Computed values

We ran DFT-PBEsol on monoclinic MgPbSe$_2$ (space group C2/m, no. 12) and found that its volume is 24.6 Å³ per atom.
When orthorhombic Co$_2$Hf$_2$Zn (space group Immm, no. 71) is calculated with DFT-PBEsol, the volume is 15.0 Å³ per atom.
When monoclinic C$_4$MoTi$_2$Zr$_2$ (space group Cm, no. 8) is calculated with MACE-MPA-0 (machine-learned potential), the volume is 12.6 Å³ per atom.
When tetragonal Ge$_2$RuZr$_2$ (space group P4/mbm, no. 127) is calculated with r2SCAN+D3(BJ), the volume is 17.2 Å³ per atom.
When monoclinic GeO$_8$Sc$_4$ (space group C2/m, no. 12) is calculated with rigid-ion Morse (force field), the volume is 13.0 Å³ per atom.
When rhombohedral Hf$_3$N$_8$Sc$_3$Ti$_2$ (space group R-3m, no. 166) is calculated with SevenNet-0 (machine-learned potential), the volume is 11.1 Å³ per atom.
We ran DFT-r2SCAN on cubic Co$_4$CuSe$_8$ (space group F-43m, no. 216) and found that its volume is 18.5 Å³ per atom.
We ran PET-OMat-S (machine-learned potential) on orthorhombic In$_4$PtSr (space group Cmcm, no. 63) and found that its volume is 25.3 Å³ per atom.
We ran DFT-PBEsol on tetragonal calcium metagermanate (space group I4/mcm, no. 140) and found that its volume is 10.4 Å³ per atom. As measured, CaGeO3 (Pnma) has a volume of 10.32 Å³/atom (diffraction).
We ran DFT-r2SCAN on PtZn7Ag (space group Fmm2) and found that its volume is 14.4 Å³ per atom.
We ran DFT-r2SCAN on monoclinic BiPPd$_4$ (space group Cm, no. 8) and found that its volume is 17.2 Å³ per atom.
When orthorhombic Al$_7$As$_4$GaSb$_4$ (space group Pmm2, no. 25) is calculated with DFT-HSE06, the volume is 26.0 Å³ per atom.